First-principles data

We ran SCAN on NaLi3Mn2Br4Cl4 [Pm] (remark: doubtful) and found that its me* is 1.95 m0.

We ran MS-PBEl on a tin atom occupying an indium lattice site in CsCl-type RhIn (site fraction 1/16) (remark: doubtful: it includes the strain energy of another functional's geometry) and found that its ΔE_sub is 0.08 eV.

We ran r2SCAN meta-GGA on a neutral Si vacancy in MnCo2Si [P4/mmm] (32-atom cell) and found that its average outward movement of the atoms coordinating the defect site is 0.004 Å and its largest displacement of a host atom is 0.088 Å.

When Ta2Nb6AsP7 [Pm] is calculated with mBJ, the computed energy gap between occupied and unoccupied states is 0.000 eV.

We ran PET-OMAD-S (machine-learned potential) on the (100) surface of MoIr5 [C2/m] (12.2 Å film) and found that its γ_surf is 3.12 J/m^2.

When the neutral indium vacancy (11-fold site) in Co₂In₃ [P3̄m1] (calculated in a cell of 30 atoms) is calculated with r2SCAN meta-GGA (remark: doubtful: the cells may differ in a second way, such as a distortion that only some of them made, so their differences needn't come from the stated change), the largest displacement of a host atom is 0.576 Å.

We ran r²SCAN+rVV10 on a manganese atom occupying a platinum lattice site (site 2 of 2) in CoPt₃Ni₄ [P4/mmm] (16.7% Mn doping) and found that its density of states within about 0.4 eV of the Fermi energy is 0.928 states/eV per atom, its spin polarisation in the vicinity of the Fermi level is -59.34 %, its net magnetic moment of the simulation cell (spin only) is 15.89 μ_B and its maximum local spin moment is 3.914 μ_B.

We ran r2SCAN meta-GGA on CeMo₂CSi₂ [P4/mmm] and found that its length of lattice vector a is 4.212 Å and its c is 5.335 Å. As measured, CeMo2CSi2 (P4/mmm) has a = 4.213, c = 5.376 Å (tetragonal CeCr2Si2C-type).